Q: What does HSE06 give for LaAuZn2In [I-4m2] (remark: doubtful: it includes the strain energy of another functional's geometry)?
A: The formation energy is -0.50 eV/atom.

Q: What does MACE-MPA-0 (machine-learned potential) give for Mn substituting for Zn in Cu2ZnGeTe4 [I-4] (1 in 4)?
A: The substitution energy is 0.62 eV.

Task: estimate the HSE06 result for the (10-10) surface of Mg3Y3Au2Ga [P-62m] (13.1 Å film) (remark: doubtful: it includes the strain energy of another functional's geometry).
Answer: surface energy 1.31 J/m2

Task: estimate the PBEsol result for the (100) face of Pt$_4$Pd$_4$Bi [I4/mmm, #139] (t$_{film}$ = 12.7 Å).
Answer: density of states within about 0.2 eV of the Fermi level 1.193 states/eV per atom

Task: estimate the PBEsol result for the (0001) face of Ta$_3$Se$_4$ [P6$_3$/m, #176] (t$_{film}$ = 8.5 Å).
Answer: density of states within about 0.2 eV of the Fermi level 0.786 states/eV per atom

Q: What does r²SCAN give for Sc substituting for Y in Y2IrAl3 [P63/mmc] (1 in 12)?
A: The lattice constant a is 5.495 Å, the lattice constant c is 8.676 Å, the mean distance from the doped site to its 16 nearest neighbours is 3.198 Å and the change in volume per atom is -0.859 %.

Task: estimate the r2SCAN+D3(BJ)-ATM result for the (100) face of CsTlCu$_2$Cl$_4$ [I222, #23] (t$_{film}$ = 18.4 Å).
Answer: calculated smallest direct gap 2.829 eV

Q: What does r²SCAN give for Re on the Si site in L12 Ni$_3$Si (12.5% Re doping)?
A: The lattice constant a is 3.481 Å, the mean distance from the doped site to its 12 nearest neighbours is 2.473 Å and the change in volume per atom is 1.434 %.

Q: What does PBEsol give for Sn on the Si site in Cd$_2$Si$_2$P$_3$As [C2, #5] (25% Sn doping)?
A: The calculated widest gap near the Fermi level is 1.103 eV and the calculated gap between filled and empty levels is 1.103 eV.

Q: What does MACE-MPA-0 (machine-learned potential) give for a neutral Li interstitial defect in K$_2$PdO$_2$ [Cmc2$_1$, #36] (30-atom supercell, elemental reference states)?
A: The formation energy is 0.15 eV.

Task: estimate the PBEsol result for the (100) surface of LaCuAlSi2 [I-4m2] (6.1 Å film).
Answer: density of states within about 0.2 eV of the Fermi level 0.521 states/eV per atom

Q: What does HSE12s give for Sn$_2$Ge$_3$ [C2, #5]?
A: The density of states within about 0.4 eV of the Fermi level is 0.019 states/eV per atom.

Q: What does PBEsol give for the (001) face of SrNi$_2$In$_2$ [C2/m, #12] (t$_{film}$ = 9.6 Å)?
A: The surface energy is 1.12 J/m2.

Q: What does HSE06 give for the (0001) face of Fe$_6$Co [R$\bar{3}$m, #166] (t$_{film}$ = 11.3 Å)?
A: The net magnetic moment is 2.70 μB/atom.

Q: What does optB88-vdW give for a neutral Nb-site vacancy in TaNbN$_2$ [P$\bar{3}$m1, #164] (36-atom supercell, elemental reference states) (remark: doubtful: it includes the strain energy of another functional's geometry)?
A: The formation energy is 2.68 eV.

Q: What does r²SCAN give for the (100) face of TiCo$_2$Al$_2$ [I4mm, #107] (t$_{film}$ = 11.2 Å)?
A: The mean distance to the nearest neighbour is 2.454 Å, the distance between the film's outermost nuclei is 10.14 Å and the shortest distance between two atoms is 2.383 Å.

Task: estimate the SOGGA result for LaCu2Sb2Se2O4 [I4/mmm].
Answer: density of states within about 0.4 eV of the Fermi level 0.273 states/eV per atom

Q: What does G0W0+BSE give for Na$_3$LiC$_2$O$_6$ [P$\bar{6}$m2, #187]?
A: The binding energy of the lowest direct exciton is 1.759 eV and the refractive index at 589 nm with excitons is 1.521.

Q: What does SCAN0 give for Be$_2$GeSiAs$_2$P$_2$ [P1, #1]?
A: The calculated band gap is 2.17 eV.

Q: What does SevenNet-l3i5 (machine-learned potential) give for LaNi$_2$GeSb [P4/nmm, #129]?
A: The volume is 18.9 Å³/atom.

Task: estimate the HSE06 result for the (110) face of Sc$_3$Ru$_2$Ni [P4/mmm, #123] (t$_{film}$ = 9.0 Å) (remark: doubtful: it includes the strain energy of another functional's geometry).
Answer: surface energy 2.03 J/m2

Q: What does SOGGA give for V4C2Si [Cmcm]?
A: The density of states within about 0.4 eV of the Fermi level is 0.601 states/eV per atom.

Task: estimate the r2SCAN0 result for SbGaO$_2$Se [P4mm, #99].
Answer: calculated band gap 2.44 eV

Task: estimate the r²SCAN result for the (11$\bar{2}$0) face of BaHfAu$_2$Ga$_2$ [P$\bar{6}$m2, #187] (t$_{film}$ = 8.9 Å).
Answer: surface energy 1.24 J/m2

Q: What does r²SCAN give for La$_7$Bi$_2$SbN$_2$ [I4/mmm, #139]?
A: The lattice constant a is 5.049 Å and the lattice constant c is 27.00 Å.

Q: What does HSE03 give for Zn substituting for Al in Zr3In2Al [P4/mmm] (1 in 4)?
A: The density of states within about 0.4 eV of the Fermi level is 0.564 states/eV per atom.

Task: estimate the r2SCAN+SOC result for Sn$_4$Cd$_2$Te$_3$S$_3$ [Amm2, #38].
Answer: formation energy -0.33 eV/atom

Q: What does rev-vdW-DF2 give for the (010) face of Pb$_3$Sn$_2$S$_2$Te$_3$ [Cm, #8] (t$_{film}$ = 8.7 Å) (remark: doubtful: it includes the strain energy of another functional's geometry)?
A: The surface energy is 0.41 J/m2.

Q: What does SOGGA give for neutral antisite In on the Pt sublattice (8-fold site) in BaPt$_4$In$_6$ [P$\bar{6}$m2, #187] (33-atom supercell, elemental reference states) (remark: doubtful: it includes the strain energy of another functional's geometry)?
A: The formation energy is 0.75 eV.

Task: estimate the PET-MAD-S 1.6 (machine-learned potential) result for Cs$_2$TlSb [P2$_1$/m, #11].
Answer: formation energy -0.48 eV/atom

Task: estimate the HISS result for a sheet of MnCo2Se6 [C2/m] (2 layers).
Answer: calculated band gap 0.00 eV

Task: estimate the MACE-MPA-0 (machine-learned potential) result for CaNb2O6 [C2/m].
Answer: formation energy -2.95 eV/atom
As measured, CaNb2O6 (Pbcn) has a formation enthalpy of -2664 kJ/mol (powder, 298.15 K).